LiNbO2 in P63/mmc | PET-OMat-S+D3(BJ) (machine-learned potential) | V/N 9.5 Å³/atom; vs measured: volume = 9.66 Å³/atom (diffraction)